Simulation summary

We ran PET-OMAD-S (machine-learned potential) on Al2In2AsSb3 (P-4m2) and found that its cell volume per atom is 30.2 Å³/atom.

We ran PET-OMAD-S (machine-learned potential) on PbSrSSe (R3m) (remark: without LO-TO splitting) and found that its maximum zone-center phonon frequency (no LO-TO splitting) is 194 cm^-1.

When SbN9 (R-3) is calculated with r2SCAN+D3(BJ), the lattice constant a is 7.173 Å, the c is 19.18 Å, the density ρ is 2.888 g/cc, the mean nearest-neighbour (NN) spacing is 1.261 Å, the minimum first-shell coordination distance d_min of Sb is 2.153 Å and the largest Sb–ligand distance in the first coordination shell is 2.153 Å.

We ran HSE03+SOC on Zr2YN3 (P-3m1) and found that its calculated band-gap energy is 0.00 eV.

We ran MACE-MPA-0 (machine-learned potential) on La4Hg3Zn (P4/mmm) (at 8 GPa) (remark: without LO-TO splitting) and found that its maximum zone-center phonon frequency (no LO-TO splitting) is 144 cm^-1.

We ran HSE06 on Sn4AuCo (P4/mmm) and found that its density of states within about 0.2 eV of the Fermi energy is 0.383 states/eV per atom.

When LaCoIrGe2 (I-4m2) is calculated with PBEsol+DMFT, the calculated band-gap energy is 0.00 eV.

When Ni2Ge (P63/mmc) ((11-20) in-plane biaxial strain of -0.5%) is calculated with HSE06, the cell volume per atom is 11.4 Å³/atom.

When Hg5CdS2Se4 (P1) is calculated with MACE-MPA-0 (machine-learned potential), the cell volume per atom is 29.6 Å³/atom.

We ran PET-MAD-S 1.6 (machine-learned potential) on CsRbK2S2 (P4mm) (remark: without LO-TO splitting) and found that its maximum zone-center phonon frequency (no LO-TO splitting) is 190 cm^-1.

We ran r²SCAN on CoPt3Al4 (R3) (at 3 GPa) and found that its calculated band-gap energy is 0.00 eV.

When V2YLaO8 (I-4m2) is calculated with PBEsol (remark: doubtful), the harmonic average of the effective mass of holes over crystal directions is 1.521 m0.

When InNaO2 (P63/mmc) is calculated with HSE06, the cell volume per atom is 12.5 Å³/atom.

We ran AM05 on VPd2 (Immm) (-0.8% uniaxial strain along [001]) and found that its cell volume per atom is 13.7 Å³/atom. As measured, unstrained VPd2 (Immm) has a volume of 14.18 Å³/atom (diffraction).

When TiAl4O8 (C2/m) is calculated with PBEsol, the cell volume per atom is 10.2 Å³/atom.

We ran optB88-vdW on In2Al3As3P2 (R3m) and found that its harmonic average of the effective mass of holes over crystal directions is 0.222 m0.

When SnGe (P-6m2) (+1.5% uniaxial strain along [0001]) is calculated with HSE06, the density of states within about 0.2 eV of the Fermi energy is 0.011 states/eV per atom.

We ran PBEsol on NaCl-type MgTe and found that its cell volume per atom is 25.8 Å³/atom. In the lab, MgTe (P63mc) shows a volume of 32.42 Å³/atom (diffraction).

When Rh2Ge (P-62m) is calculated with r²SCAN, the density ρ is 10.74 g/cc, the mean nearest-neighbour (NN) spacing is 2.434 Å, the lattice constant a is 6.274 Å, the c is 3.787 Å and the mean first-shell distance at the Rh site is 2.691 Å. In the lab, Rh2Ge (Pnma) shows a density of 11.2 g/cm³ (theoretical).

We ran PET-OMat-S (machine-learned potential) on ScPS (P4/nmm) and found that its E_form is -1.39 eV per atom.

When antiperovskite InSc3N (uniaxial strain ε = -1% along [111]) is calculated with r²SCAN, the lattice constant a is 4.445 Å, the density ρ is 4.985 g/cc, the mean nearest-neighbour (NN) spacing is 2.404 Å, the minimum first-shell coordination distance d_min of Sc is 2.223 Å, the largest Sc–ligand distance in the first coordination shell is 2.223 Å and the mean transverse strain ε_trans is 0.184 %. In the lab, unstrained InSc3N (Pm-3m) shows a = 4.45 Å (powder).

When In2PbBr2I2 (C2/m) is calculated with SevenNet-l3i5 (machine-learned potential), the E_form is -0.76 eV per atom.

We ran PET-MAD-S 1.6 (machine-learned potential) on Fr2AsOCl4F (I4mm) and found that its Γ-point frequency of the computational cell's topmost phonon branch is 819.9 cm^-1 and its formation energy referenced to the I4mm phases of Fr2AsOF5 and Fr2AsOCl5 is 18.97 meV/atom.

When hexagonal FeInO3 (P63/mmc) is calculated with r²SCAN (remark: not the ground state; without LO-TO splitting), the maximum zone-center phonon frequency (no LO-TO splitting) is 641 cm^-1.